Computed values

Ni2GeSi in Pmc21 by r²SCAN -> average volume per atom 13 Å^3/atom
Y₂NP in R3̄m, uniaxially strained by +1.6% along [11̄00] by GGA-PBEsol -> average volume per atom 18 Å^3/atom
2H-germanium by GGA-PBEsol -> average volume per atom 23 Å^3/atom; vs experiment: Ge (Fd-3m): volume 22.64 Å³/atom (298 K, diffraction)
Ti₄NbN₅ in I4/m, biaxially strained by -1.5% in the (001) plane by GFN1-xTB (tight binding) -> average volume per atom 8 Å^3/atom